DFT results

Al3Na4Ge in Pmm2, orthorhombic
functional: r2SCAN
cell volume per atom: 23 Å³ per atom

GaAlS2Se in Cmc21, orthorhombic, -1.6% equibiaxial strain in (010)
functional: HSE06+D3
cell volume per atom: 21 Å³ per atom

BiCeTe in P4/nmm, tetragonal
functional: r2SCAN
cell volume per atom: 32 Å³ per atom

CdHgSeTe in P3m1, trigonal
functional: PBEsol0
cell volume per atom: 31 Å³ per atom

C4H10N12O8 in C2/c, monoclinic, 1.5 GPa
functional: PET-OMat-S+D3(BJ) (machine-learned potential)
remark: doubtful: it relaxed to a cell whose proportions differ from the given one's by over 8%
cell volume per atom: 9 Å³ per atom
expt.: C4H10N12O8 (C2/c) at ambient pressure: volume 10.27 Å³/atom (296 K, diffraction)

body-centered cubic columbium, -0.8% equibiaxial strain in (110)
functional: r²SCAN+rVV10
cell volume per atom: 18 Å³ per atom
expt.: unstrained Nb (Im-3m): volume 17.98 Å³/atom (diffraction)

yttrium orthoarsenate (YAsO4) in P21/c, monoclinic
functional: SevenNet-l3i5 (machine-learned potential)
cell volume per atom: 11 Å³ per atom
expt.: YAsO4 (I41/amd): volume 12.40 Å³/atom (diffraction)

CoCr in Pnma, orthorhombic, 5 GPa
functional: PBEsol
cell volume per atom: 10 Å³ per atom

Ga3AlPSb3 in R3m
functional: r2SCAN
cell volume per atom: 27 Å³ per atom

NiNbNO in P4/nmm, tetragonal
functional: BEEF-vdW
cell volume per atom: 10 Å³ per atom

CuCo2La4 in R-3m, rhombohedral
functional: r2SCAN
cell volume per atom: 25 Å³ per atom

NbTaVN3 in P3m1, trigonal
functional: PET-OMat-S (machine-learned potential)
cell volume per atom: 10 Å³ per atom

Ni5V in Cmmm, orthorhombic, under uniaxial strain of -3% in the [001] direction
functional: MEAM (force field)
remark: doubtful: it relaxed to a cell whose proportions differ from the given one's by over 8%
cell volume per atom: 11 Å³ per atom

Y4P3Bi in Pm-3m, cubic
functional: vdW-DF2
cell volume per atom: 27 Å³ per atom

B2 GaCo in Pm-3m, cubic, under uniaxial strain of +2.4% in the [001] direction
functional: PET-OMAD-S (machine-learned potential)
cell volume per atom: 11 Å³ per atom
expt.: unstrained GaCo (Pm-3m): volume 11.92 Å³/atom (diffraction)

ScBN2 in P-6m2
functional: rev-vdW-DF2
cell volume per atom: 10 Å³ per atom

Rb2CaMgSb2 in Ima2
functional: r2SCAN
cell volume per atom: 38 Å³ per atom

BaRu3Cu2 in P6/mmm
functional: r2SCAN
cell volume per atom: 17 Å³ per atom

AgCdAlTe3 in Cm, +1.6% biaxial strain in the (001) plane
functional: PBEsol
cell volume per atom: 32 Å³ per atom

NiCuAl4Ru6 in P3m1, trigonal
functional: r2SCAN
cell volume per atom: 14 Å³ per atom

chalcopyrite zinc germanium diarsenide, 0.5 GPa
functional: MACE-MPA-0+D3(BJ) (machine-learned potential)
cell volume per atom: 22 Å³ per atom
expt.: ZnGeAs2 (I-42d) at ambient pressure: volume 22.40 Å³/atom (diffraction)

AgNi2IO6 in R3, -2% biaxial strain in the (0001) plane
functional: HISS
remark: not the ground state
cell volume per atom: 11 Å³ per atom

AuRhCo in P4/nmm, tetragonal
functional: MACE-MPA-0 (machine-learned potential)
cell volume per atom: 15 Å³ per atom

Rh2CuAl3 in P4/mmm
functional: r2SCAN
cell volume per atom: 13 Å³ per atom